DFT results

Task: estimate the SCAN result for the (100) surface of Li2CaSiO4 (space group I-42m) (12.6 Å film) (remark: doubtful: the cell may not be fully relaxed).
Answer: VBM depth below vacuum 7.16 eV

Task: estimate the DFT-LDA result for CoAl3 intermetallic (space group P4/mmm).
Answer: density of states within about 0.4 eV of the Fermi energy 0.482 states/eV per atom

Q: What does PET-OMAD-S (machine-learned potential) give for GeSi3Sn2 (space group P3m1)?
A: The formation energy is 0.16 eV per atom.

Task: estimate the GGA-PBEsol result for neutral Cu(i) in ordered Ge1.5Si1.5N4 (space group C2) (28-atom supercell, elemental reference states).
Answer: defect formation energy 6.19 eV

Q: What does DFT-LDA give for a neutral Pd vacancy in PdS2 (space group Pbca) (24-atom cell)?
A: The mean radial shift ⟨Δr⟩ of the defect's first neighbours (negative if inward) is 0.066 Å and the greatest distance moved by any host atom is 0.224 Å.

Q: What does GGA-PBEsol give for a slab cut parallel to the (11-20) plane of CoPt intermetallic (roughly 8 Å in thickness, a {110} face of the cubic parent, outermost cobalt substituted with iridium)?
A: The vacuum work function is 5.26 eV.

Q: What does spline MEAM (force field) give for the (1 1 0) facet of bcc W (20.1 Å thick layer)?
A: The surface energy γ is 2.92 J/m2.
In experiments on W (Im-3m), the mean surface energy is 2.8 J/m² (solid-vapor surface).

Task: estimate the PW91 result for the (11-20) facet of Al2AsGaP2 (space group P3m1) (5.9 Å thick layer).
Answer: theoretical electronic band gap 0.40 eV

Q: What does DFT-LDA give for HfOS5Sr2Zr (space group Cm)?
A: The mean atomic volume is 20.7 A^3/atom.

Task: estimate the vdW-DF-cx result for PbI2 (space group P63mc).
Answer: theoretical largest eigenvalue gap in the neighborhood of the Fermi level 2.127 eV and theoretical E_LUMO − E_HOMO 2.127 eV
In experiments on it, the band gap is 2.56 eV (4-layer polytype, 4.2 K).

Task: estimate the HSE06@PBE result for GaAlN2 (space group R-3m).
Answer: theoretical min. direct gap 3.897 eV

Task: estimate the rev-vdW-DF2 result for a two-dimensional crystal of MoSeTe (space group P-3m1) (2-layer).
Answer: nearest-neighbor distance averaged over all atoms 2.611 Å, distance between the outermost atomic planes 10.47 Å and mean interlayer d-spacing 7.059 Å

Q: What does DFT-LDA give for the strontium calcium platinum oxide SrCaPt6O8 (space group Pm-3)?
A: The density of states within about 0.4 eV of the Fermi energy is 0.221 states/eV per atom.

Q: What does HSE give for neutral V(Al) (next to 1 As and 3 P) in ordered AlAs0.5P0.5 (space group P3m1) (simulation box of 32 atoms) (remark: doubtful)?
A: The net spin magnetisation per cell is 0.499 μB and the maximum atom-resolved spin moment is 0.043 μB.

Task: estimate the r²SCAN result for the (11-20) surface of GaAlO3 (space group R-3) (7.4 Å film).
Answer: theoretical electronic band gap 3.04 eV
Experiment gives GaAlO3 (alloy, R-3c) a band gap of 6.45 eV (film, XPS energy-loss onset).

Task: estimate the optB88-vdW result for GaAl2P3 (space group Cc).
Answer: theoretical min. direct gap 2.022 eV

Task: estimate the DFT-LDA result for Zr3Cu2Zn intermetallic (space group Fd-3m).
Answer: density of states within about 0.4 eV of the Fermi energy 1.004 states/eV per atom

Task: estimate the GGA-PBE result for neutral O(i) in ordered In0.25Al0.75N (space group P3m1) (simulation box of 32 atoms).
Answer: greatest distance moved by any host atom 0.633 Å

Task: estimate the r²SCAN result for the (10-10) facet of Cl2CsI (space group R-3m) (5.4 Å thick layer).
Answer: VBM depth below vacuum 6.07 eV

Task: estimate the MACE-MPA-0 (machine-learned potential) result for a neutral Hf vacancy (8-fold site) in Hf2SnSiO8 (space group I-4m2) (24-atom cell, from the pure elements).
Answer: defect formation energy 17.16 eV

Q: What does GGA-PBEsol give for BaSrMn2O6 (space group P-6m2) (remark: not the ground state; doubtful: the cell and its end members may not have kept one structure)?
A: The mixing enthalpy with respect to P63/mmc BaMnO3 and P63/mmc SrMnO3 is 11.01 meV atom⁻¹.

Task: estimate the GGA-PBE result for the (0 0 1) facet of yttrium niobium oxide YNbO4 (space group P2/c) (8.0 Å thick layer).
Answer: surface energy γ 0.79 J/m2

Task: estimate the optB88-vdW result for the (010) surface of MgZn2S3 (space group Cm) (5.7 Å film).
Answer: surface energy γ 0.78 J/m2

Task: estimate the GGA-PBEsol result for IrCoGe2 (space group P21).
Answer: frequency of the lowest Γ-point optical mode (negative values denote imaginary frequencies) 70.35 cm-1